DFT results

CsErZnSe3 (Cmcm), on the r2SCAN+rVV10 structure by G0W0 and the Bethe-Salpeter equation, for the lowest exciton, which may be dark or indirect (remark: 4f levels left out) -> calculated optical energy gap 3.51 eV [expt.: optical gap 2.56 eV (for the face normal to the 10.9 Å axis, at an unstated temperature, by optical absorption, on a single crystal)]
AlOCl (Pmmn) by revPBE+D3 -> unit-cell parameter a 3.150 Å, b lattice parameter 3.634 Å, c-axis lattice parameter 7.747 Å [expt.: a = 3.61, b = 3.62, c = 7.67 Å (diffraction, on the paper's own axes)]
rock-salt CoO (Fm-3m) by HSE06 (remark: without LO-TO splitting) -> highest-frequency Γ mode without LO–TO splitting 345 1/cm [expt.: highest zone-centre phonon 335.2 cm⁻¹ (295 K, infrared reflectivity)]
alpha-Ca by RPBE -> bulk modulus 16 GPa [expt.: bulk modulus 17.5 GPa (298 K)]
B2 YAg by vdW-DF3-opt2 -> E_form -0.38 eV/atom [expt.: formation enthalpy -53.6 kJ/mol, or -0.278 eV/atom]
wurtz-kesterite Li2ZnSnSe4 by r²SCANh -> calculated min. direct gap 2.67 eV [expt.: band gap 2.0 eV (powder, diffuse reflectance)]
half-Heusler YNiSb by RPBE -> atomic volume 22.1 Å^3/atom [expt.: volume 20.96 Å³/atom (diffraction)]
marcasite-type RuP2 (Pnnm) by PBE0 -> unit-cell parameter a 5.091 Å, b lattice parameter 5.878 Å, c-axis lattice parameter 2.859 Å [expt.: a = 5.117, b = 5.891, c = 2.871 Å (diffraction, on the paper's own axes)]
HoMnO3 (P63cm) by revTPSS (remark: 4f moments left out) -> spin contribution to the Mn magnetic moment 3.08 μB [expt.: ordered moment 3.1 μB (for Mn, 2 K, neutron powder diffraction)]
Ti3SiC2 (P63/mmc) by r²SCAN+D4 -> longitudinal wave velocity vl 9.36 km/s, transverse sound velocity 5.77 km/s, θD 829 K [expt.: longitudinal speed of sound 9.14 km/s (polycrystal), transverse speed of sound 5570 m/s (312 MAX phase), Debye temperature 608 K (312 MAX phase, diffraction)]
claudetite (As2O3) (P21/c), on the r2SCAN+rVV10 structure by PBEsol with ACBN0's U's -> calculated band-gap energy 4.30 eV [expt.: band gap 4.0 eV (monoclinic)]
Ba4Ru3O10 (Cmce) by r²SCAN0 -> net magnetic moment μ 0.00 μB per atom
B4 ZnO by PBEsol (remark: the highest polar mode's) -> long-wavelength transverse optical (TO) phonon frequency 390 1/cm [expt.: zone-centre TO phonon 381 cm⁻¹ (single crystal, A1, Raman spectroscopy)]
chalcopyrite AgAlS2 (I-42d), using the r²SCAN-relaxed structure by r²SCANh -> calculated min. direct gap 3.18 eV [expt.: band gap 3.13 eV (chalcopyrite)]
rock-salt AgBr (Fm-3m) by revTPSS -> atomic volume 23.7 Å^3/atom [expt.: volume 24.04 Å³/atom (diffraction)]
rock-salt NbC (Fm-3m) by r²SCAN+D4 (remark: without LO-TO splitting) -> highest-frequency Γ mode without LO–TO splitting 516 1/cm [expt.: zone-centre TO phonon 17 THz (zone-centre optical mode, TO and LO not distinguished)]
K3B6O10Br (R3m) by HSE06 -> atomic volume 13.2 Å^3/atom [expt.: volume 13.08 Å³/atom (293 K, diffraction)]
baghdadite (Ca3ZrSi2O9) by B3LYP -> calculated band-gap energy 6.60 eV
Bi2MnTe4 (R-3m) by vdW-DF3-opt2 -> elastic tensor component C33 43.4 GPa, elastic tensor component C44 25.1 GPa, elastic tensor component C66 22.2 GPa
CsCl-type YRh by r²SCAN0 -> atomic volume 19.9 Å^3/atom [expt.: volume 19.77 Å³/atom (diffraction)]
CeCu2Si2 (I4/mmm) by r²SCAN0 (remark: in its own antiferromagnetic order) -> net magnetic moment μ 0.00 μB per atom
LaVI5O16 (P21/c) by HSE06 -> E_form -0.92 eV/atom
Co2SiO4 (Pnma) by r²SCAN+D3 (remark: D3 may have made this false) -> atomic volume 10.4 Å^3/atom [expt.: volume 10.62 Å³/atom (diffraction)]
Nowotny–Juza LiZnN by BLYP -> atomic volume 10.3 Å^3/atom [expt.: volume 9.67 Å³/atom (diffraction)]